FeC3O3S (P-1): calculated and measured properties

### Volume
| source | value | notes |
|---|---|---|
| r2SCAN meta-GGA | 17.59 Å³/atom | calculated |
| r²SCAN+rVV10 | 15.92 Å³/atom | calculated |
| experiment | 17.12 Å³/atom | 180 K, diffraction |